First-principles data

TaS2 (space group R-3m, No. 166), two-dimensional crystal, layer count 4 by PBE+D3(BJ) -> work function 5.09 eV; vs measured: TaS2 (P63/mmc): work function = 5.6 eV